When a Cu substitutional on Zn (Cu_Zn) (site 1 of 5) in Zn₅CdO₆ (space group P3m1, No. 156) (substituted fraction x = 1/15) is calculated with DFT (PBEsol) (remark: doubtful: it includes the strain energy of another functional's geometry), the substitutional energy is 2.74 eV. When a nanosheet of 1T-HfS₂ (space group P-3m1, No. 164) (3L) is calculated with PBE+D3(BJ), the IP is 6.30 eV. We ran vdW-DF on RuMoV₂ (space group Fm-3m, No. 225) and found that its density of states N(E) averaged over approximately E_F ± 0.4 eV is 0.683 states/eV per atom. We ran DFT (PBEsol) on Nb₂TaC₃ (space group I4/mmm, No. 139) and found that its density of states N(E) averaged over approximately E_F ± 0.2 eV is 0.306 states/eV per atom. When PtHfSi (space group Pnma, No. 62) is calculated with DFT (PBEsol), the atomic volume is 15.8 Å³/atom. Experimentally, it has a volume of 15.91 Å³/atom (diffraction). When Y₃LaSe₄ (space group Pm-3m, No. 221) is calculated with DFT (r2SCAN), the unit-cell parameter a is 5.857 Å. When a zinc atom occupying a boron lattice site (site 1 of 2) in AlB₂P₃ (space group P3m1, #156) (1 in 8) is calculated with optB86b-vdW, the theoretical largest E_g near the Fermi energy is 0.472 eV and the theoretical E_LUMO − E_HOMO is 0.000 eV. We ran DFT (PBE) on InSbSeTe2 (space group Pm) and found that its formation energy from the elements is -0.25 eV per atom. We ran PBE+D3(BJ) on NiAs-type AlAs (remark: doubtful: it includes the strain energy of another functional's geometry) and found that its formation energy from the elements is -0.26 eV per atom. As measured, AlAs (zincblende, F-43m) has a formation enthalpy of -116.3 kJ/mol (300 K). When the ordered RuGe₀.₅Si₀.₅(110) surface (space group P4/mmm, No. 123) (thickness t = 4.2 Å) is calculated with DFT (PBE), the E_vac − E_F is 4.82 eV. When the (11-20) surface of wurtzite InSb (space group P63mc) (9.4 Å film) is calculated with hybrid DFT (HSE06), the E_vac − E_CBM is 3.66 eV. Measurements on InSb (cubic, F-43m) find an electron affinity of 4.59 eV. When the zincblende BP(110) surface (space group F-43m, No. 216) (thickness t = 11.3 Å) is calculated with DFT (PBE), the E_vac − E_CBM is 5.30 eV. When the (010) surface of GeSiO4 (space group Cmmm) (6.2 Å film) is calculated with DFT (PBE), the avg. NN distance r_NN is 1.801 Å, the film thickness (nucleus to nucleus) is 5.655 Å and the closest atom–atom distance is 1.705 Å. We ran DFT (PBEsol) on the InBP₂(11-20) surface (space group P3m1, No. 156) (thickness t = 7.2 Å) and found that its E_vac − E_CBM is 4.31 eV. We ran vdW-DF on the Zn₂CdS₂Se(11-20) surface (space group P3m1, No. 156) (thickness t = 5.9 Å) (remark: doubtful: it includes the strain energy of another functional's geometry) and found that its surface energy per unit area is 0.42 J m⁻². We ran DFT (LDA) on Al₅P₂As₂Sb (space group Imm2, No. 44) and found that its atomic volume is 22.5 Å³/atom. When the wurtzite GaN(10-10) surface (thickness t = 11.0 Å) is calculated with HSE06@PBE, the theoretical energy band gap is 2.85 eV. In experiments on bulk GaN (wurtzite, P63mc), the band gap is 3.4 eV (optical). We ran DFT (PBEsol) on the Ti₂ZrN₃(010) surface (space group Immm, No. 71) (thickness t = 4.4 Å) and found that its density of states N(E) averaged over approximately E_F ± 0.2 eV is 0.512 states/eV per atom. We ran DFT (PBE) on α-cristobalite SiO₂ (space group P4₁2₁2, No. 92) and found that its theoretical energy band gap is 5.53 eV. When SiO2 (amorphous, fused silica) is measured, the band gap is 9.0 eV (298 K). We ran DFT (r2SCAN) on the (11-20) surface of Ti4CN3 (space group R-3m) (6.0 Å film) and found that its surface energy per unit area is 3.20 J m⁻². We ran PBE+D3(BJ) on the neutral Lu vacancy (V_Lu) in LuCsS₂ (space group P6₃/mmc, No. 194) (32 atoms per supercell) (remark: doubtful) and found that its total spin moment per cell is 2.998 μB and its maximum local spin moment is 0.500 μB. When the (100) surface of CoAuSi2 (space group Pmn21) (7.0 Å film) is calculated with DFT (r2SCAN) (remark: doubtful: it includes the strain energy of another functional's geometry), the surface energy per unit area is 1.42 J m⁻². When WAs (space group I4₁md, No. 109) is calculated with DFT (PBEsol), the density of states N(E) averaged over approximately E_F ± 0.2 eV is 0.616 states/eV per atom and the average Fermi velocity is 4.190 10⁵ m/s. We ran DFT (r2SCAN) on the Zn₃Cd₂MgO₆(10-10) surface (space group P31m, No. 157) (thickness t = 10.2 Å) and found that its theoretical E_g (direct) is 1.506 eV.